Compound; Symmetry; Case; Functional; Remark; Average volume per atom [Å³ per atom]; lab value
C5H5NTe3; P-1, triclinic; -1.2% biaxial strain in the (001) plane; rVV10; doubtful: the cell isn't fully relaxed; 14.9; -
VRh; P4/mmm; at 9 GPa; PBEsol; -; 12.8; VRh (P4/mmm) at ambient pressure: volume = 13.58 Å³/atom (diffraction)
AgBi2ClS3; P21/m, monoclinic; -2% biaxial strain in the (001) plane; PBEsol; -; 22.2; unstrained AgBi2ClS3 (P21/m): volume = 23.39 Å³/atom (diffraction)
potassium chloride KCl3; R-3m, rhombohedral; -; r²SCAN; -; 38.5; -
Cu3Au-type Cu3Pd; -; -; HSE12s; -; 12.9; volume = 12.56 Å³/atom (diffraction)
ScPtCuGa; F-43m; -; HSE06; -; 15.6; -
RbUO3Cl; P21/m; -; PBEsol; -; 20.7; volume = 20.88 Å³/atom (296 K, diffraction)
Ta-Rh-Al compound TaRh2Al; P4/mmm, tetragonal; -2% uniaxial strain along [110]; rev-vdW-DF2; -; 14.4; -
BGaIn3Sb5; R3m, rhombohedral; -3% uniaxial strain along [0001]; PET-MAD-S 1.6 (machine-learned potential); -; 29.9; -
ClF3H2K6; Cm, monoclinic; -; HSE06; -; 22.5; -
barium calcium ruthenium oxide Ba2CaRuO6; I4/m, tetragonal; -; PBEsol; not the ground state; 14.2; -
Nb2Pb4Sb4TaV; I4mm, tetragonal; -; r²SCAN; -; 23.4; -
Br2INa; R-3m, rhombohedral; -; HSE06; -; 38.6; -
As2BiLi12P; Imm2, orthorhombic; -; PBEsol; -; 16.8; -
AgSbSe; Pnma, orthorhombic; -; PET-OMat-S (machine-learned potential); -; 30.2; -
Rh; Fm-3m; +2.4% uniaxial strain along [111]; HSE06; -; 13.7; unstrained Rh (Fm-3m): volume = 13.75 Å³/atom (diffraction)
La-Cu-Zn compound La3Cu2Zn4; C2/m, monoclinic; -; r²SCAN; -; 21.9; -
NaFeAlH6; P312; +1.5% biaxial strain in the (0001) plane; r²SCAN; -; 9.0; -
titanium oxide TiO2; P63/mmc, hexagonal; at 4 GPa; MACE-MPA-0 (machine-learned potential); -; 23.7; TiO2 (P42/mnm) at ambient pressure: volume = 10.41 Å³/atom (diffraction)
indium manganese vanadium fluoride InMnVF6; P-31c, trigonal; -; PBEsol; -; 16.3; -
NaCuH2S2; Pm; -; PBEsol; -; 15.6; -
Ta2RhAuCo2Cd2; P-4m2; +3% biaxial strain in the (110) plane; PBEsol; -; 15.8; -
Br2ClCs4H; P2/m, monoclinic; -; LDA; -; 38.8; -
Ir3CuAl6; P3m1; +2% biaxial strain in the (0001) plane; PBEsol; -; 15.8; -
potassium yttrium selenide KYSe2; R-3m, rhombohedral; -; r²SCAN; -; 29.1; -
Ti3MoC3N; R3m; -0.75% biaxial strain in the (10-10) plane; PBEsol; -; 9.7; -
Pd-Cu compound Pd5Cu4; I4/mmm, tetragonal; -2% biaxial strain in the (100) plane; PBEsol; -; 13.0; -
N3OSc2Ta; Immm, orthorhombic; -; BEEF-vdW; -; 12.9; -
Ta-Nb compound TaNb10; C2/m, monoclinic; +1% biaxial strain in the (001) plane; r²SCAN; -; 18.1; -
BInP2; P3m1, trigonal; -1.5% biaxial strain in the (0001) plane; PET-OMat-S (machine-learned potential); -; 17.8; -
RbIBr2; R-3m; -1.2% uniaxial strain along [0001]; r²SCAN; -; 54.7; -
trirutile Bi2MgO6; -; +2% biaxial strain in the (001) plane; PBEsol; -; 13.2; -